Computed values

Within DFT-r2SCAN, TiCoNiGe (I-4m2) is found to have a volume of 12.3 Å³/atom.

Within DFT-r2SCAN, CsSb4F13 (I-4) is found to have a volume of 17.4 Å³/atom. Experiment gives CsSb4F13 (I4/m) a volume of 17.51 Å³/atom (diffraction).

tetragonal Fe7Al (I4/mmm, #139) was studied in DFT-r2SCAN, where its volume equals 11.9 Å³/atom.

Within DFT-r2SCAN, AcReO4F2 (P1) is found to have a volume of 17.5 Å³/atom.

Within DFT-r2SCAN, tetragonal Hf4CoGe (I422, #97) is found to have a volume of 18.6 Å³/atom.

InPuSn2Cl8 (P-1) was studied in r2SCAN+rVV10, where its volume equals 30.2 Å³/atom.

GaAlSn (P21/m) was studied in DFT-r2SCAN, where its volume equals 21.1 Å³/atom.

Within DFT-r2SCAN, rhombohedral Rb2CdP2O6 (R-3m, #166) is found to have a volume of 15.1 Å³/atom.

tetragonal LaRhPtAs2 (P4/nmm, #129) was studied in DFT-r2SCAN, where its volume equals 19.3 Å³/atom.

Within DFT-r2SCAN, rhombohedral MgGa12Al6 (R-3m, #166) is found to have a volume of 18.4 Å³/atom.

Within r2SCAN+U, MgFe2(PO4)2 (C2/c) is found to have a volume of 11.5 Å³/atom.

Within DFT-r2SCAN, Sr2Pt4InSn3 (P-4m2) is found to have a volume of 23.2 Å³/atom.

trigonal Tl2Rh2SnS6 (P-31m, #162) was studied in DFT-r2SCAN, where its volume equals 23.4 Å³/atom.

Within DFT-r2SCAN, orthorhombic SrZn5 (Cmcm, #63) is found to have a volume of 18.7 Å³/atom. In the lab, SrZn5 (Pnma) shows a volume of 19.59 Å³/atom (diffraction).

Within r2SCAN+U, orthorhombic CsNpNbO6 (Imma, #74) is found to have a volume of 17.2 Å³/atom.

Within DFT-r2SCAN, hexagonal Y2Co3Si (P63/mmc, #194) is found to have a volume of 16.0 Å³/atom.